DFT results

compound	symmetry	theory	volume per atom [Å³ per atom]	experiment
BaSi6	Im-3m	DFT (r2SCAN)	21.9	BaSi6 (Cmcm): volume = 19.84 Å³/atom (293 K, diffraction)
Nb4CoNi intermetallic	I422	DFT (r2SCAN)	15.5	-